Simulation summary

MnTe (Cmc21) by r2SCAN => bulk elastic modulus 40 GPa; vs experiment: MnTe (P63/mmc): bulk modulus 54 GPa
GaInSb$_{2}$ (Cm), ordered P1 structure by PBEsol => bulk elastic modulus 47 GPa
PtNiAl4 (I422) by EAM (force field) => bulk elastic modulus 59 GPa
TaW4Mo3 (Cmmm) by EAM (force field) => bulk elastic modulus 279 GPa
CoNiSn$_{2}$ (P4/mmm) by PET-OMat-S (machine-learned potential) => bulk elastic modulus 105 GPa
cubic Laves phase Ir$_{2}$Th by PBEsol => bulk elastic modulus 225 GPa
CdPb$_{5}$Se$_{6}$ (C2/m) by SevenNet-0 (machine-learned potential) => bulk elastic modulus 42 GPa
diamond-cubic Ge (Fd-3m) by r2SCAN => bulk elastic modulus 71 GPa; vs experiment: bulk modulus 77 GPa (diamond cubic)
Cd$_{2}$SeTe (R3m) by PBE+D3(BJ) => bulk elastic modulus 47 GPa
rock salt hafnium mononitride (Fm$\bar{3}$m) by MS2 => bulk elastic modulus 294 GPa; vs experiment: bulk modulus 260 GPa
bcc lithium metal by r2SCAN => bulk elastic modulus 13 GPa; vs experiment: bulk modulus 11.6 GPa (isothermal)
aluminum nitride (F$\bar{4}$3m) by TPSS => bulk elastic modulus 201 GPa; vs experiment: AlN (wurtzite, P63mc): bulk modulus 208 GPa (powder, high-pressure XRD)
Hf$_{3}$N$_{7}$Zr$_{4}$ (C2/m) by PET-MAD-S 1.6 (machine-learned potential) => bulk elastic modulus 215 GPa
Zr2HfCN2 (I4/mmm) by SevenNet-l3i5 (machine-learned potential) => bulk elastic modulus 250 GPa
S$_{3}$Se$_{3}$TiZr$_{2}$ (P3m1) by MACE-MPA-0+D3(BJ) (machine-learned potential) => bulk elastic modulus 41 GPa
yttrium trifluoride (Pm$\bar{3}$m) by PBE => bulk elastic modulus 73 GPa
CdHgTe$_{2}$ (P$\bar{4}$m2) by PET-MAD-S 1.6 (machine-learned potential) => bulk elastic modulus 38 GPa
BiCl$_{12}$Cs$_{4}$Ta (P$\bar{3}$m1) by PET-MAD-S 1.6+D3(BJ) (machine-learned potential) => bulk elastic modulus 12 GPa
GeSSe (C2/m) by rev-vdW-DF2 => bulk elastic modulus 37 GPa
zinc-blende InSb (F-43m) by LAK => bulk elastic modulus 38 GPa; vs experiment: bulk modulus 48.3 GPa (zincblende)
In3GaAlSb5 (Cm) by PET-MAD-S 1.6+D3(BJ) (machine-learned potential) => bulk elastic modulus 46 GPa
infinite-layer CaCuO$_{2}$ by WC => bulk elastic modulus 136 GPa; vs experiment: bulk modulus 96 GPa
Ca2HfMnBi4 (P-4m2) by SevenNet-0 (machine-learned potential) => bulk elastic modulus 43 GPa
CsCl-type FeV by r2SCAN (remark: doubtful) => bulk elastic modulus 113 GPa; vs experiment: bulk modulus 176 GPa (ultrasonic pulse-echo)
Al$_{2}$As$_{3}$In (P3m1) by PET-OMAD-S (machine-learned potential) => bulk elastic modulus 62 GPa
AlGa$_{2}$InO$_{6}$ (P$\bar{3}$m1) by MACE-MPA-0 (machine-learned potential) => bulk elastic modulus 175 GPa
B$_{2}$NP (P$\bar{4}$m2) by LDA => bulk elastic modulus 242 GPa
IrLi$_{2}$MoO$_{6}$ (R3) by PET-OMat-S (machine-learned potential) => bulk elastic modulus 153 GPa
In4Al4NP7 (Cm) by SevenNet-0 (machine-learned potential) => bulk elastic modulus 71 GPa
CdMgTe$_{2}$ (R3m) by PBEsol+D3 => bulk elastic modulus 41 GPa
RbCdScN2 (P-4m2) by MACE-MPA-0 (machine-learned potential) => bulk elastic modulus 43 GPa
CdHgS$_{4}$Zn$_{2}$ (P$\bar{4}$2m) by PET-OMat-S (machine-learned potential) => bulk elastic modulus 59 GPa